Computed values

GGA-PBE predicts that the (001) surface plane of Ag$_{2}$Ni$_{3}$Sn$_{2}$ (C2/m) (5.1 Å slab) has a ⟨d$_{NN}$⟩ of 2.533 Å, a distance between the top and bottom atomic planes of the slab of 3.201 Å and a shortest nearest-neighbor distance of 2.473 Å.

EAM (force field) predicts that ZrGa2-type Al$_{2}$Ti has an atomic volume of 16.6 Å^3/atom. When it is measured, the volume is 16.09 Å³/atom (diffraction).

HSE06@PBE gives wurtzite InP (P63mc) a calculated smallest direct gap of 1.605 eV. As measured, InP (P63mc) has a band gap of 1.42 eV (nanostructure, 300 K, photoluminescence).

r2SCAN+rVV10 gives the (010) surface plane of C$_{3}$Ta$_{2}$V (C2/c) (9.3 Å slab) a density of electronic states g(E) within roughly 0.2 eV on either side of the Fermi level of 0.384 states/eV per atom.

GGA-PBEsol predicts that the (11$\bar{2}$0) surface plane of C$_{2}$GeSi$_{2}$Sn (P3m1) (7.0 Å slab) has a γ$_{surf}$ of 1.06 J/m².

optB86b-vdW gives MoS$_{2}$Se$_{2}$V (P3m1) a density of electronic states g(E) within roughly 0.4 eV on either side of the Fermi level of 0.296 states/eV per atom, a spin polarization ratio near the Fermi energy of -19.87 % and a largest local magnetic moment (spin contribution) of 0.774 μ_B.

GGA-PBEsol predicts that the (0001) surface plane of hexagonal Cl$_{3}$La (10.8 Å slab) has a γ$_{surf}$ of 0.40 J/m².

LDA predicts that the (001) surface plane of O$_{2}$Ti(B) (12.7 Å slab) has an electron affinity (EA) of 4.91 eV. Experiment gives TiO2 (phase not stated) an electron affinity of 4 eV.

GGA-PBE gives a sheet of CrCl3 a largest local magnetic moment (spin contribution) of 2.870 μ_B.

HSE06@PBE predicts that the (010) surface plane of O$_{2}$Si (Cc) (8.8 Å slab) has an electron affinity (EA) of 4.41 eV. In the lab, O2Si (amorphous) shows an electron affinity of 0.9 eV (300 K, approximate).

GGA-PBE gives the (001) surface plane of ordered Hf$_{0.5}$Zr$_{0.5}$O$_{2}$ (P2$_{1}$) (5.3 Å slab) an electron affinity (EA) of 1.73 eV.

GGA-PBE predicts that WC-type MoP has a density of electronic states g(E) within roughly 0.2 eV on either side of the Fermi level of 0.414 states/eV per atom and a mean Fermi speed of 5.907 10⁵ m/s.